| compound | space group | system | method | computed direct gap Eg,dir [eV] | experiment |
|---|---|---|---|---|---|
| ordered In0.6Ga0.4As0.8Sb0.2 | R3m, no. 160 | (11-20) surface plane, 4.2 Å thin film | HISS | 2.385 | - |
| anti-B-sesquioxide-type magnesium nitride | - | (100) surface plane, 15.3 Å thin film | TASK | 1.679 | bulk Mg3N2 (anti-bixbyite, Ia-3): band gap = 2.8 eV |
| AgGaS2 | Pna21 | (010) surface, 7.9 Å film | GAM | 2.111 | AgGaS2 (Pna21): band gap = 2.7 eV (nanostructure, 295 K, optical absorption) |
| lithium calcium antimonide Li4CaSb2 | R-3m, no. 166 | (11-20) surface plane, 9.3 Å thin film | PBEsol | 0.980 | - |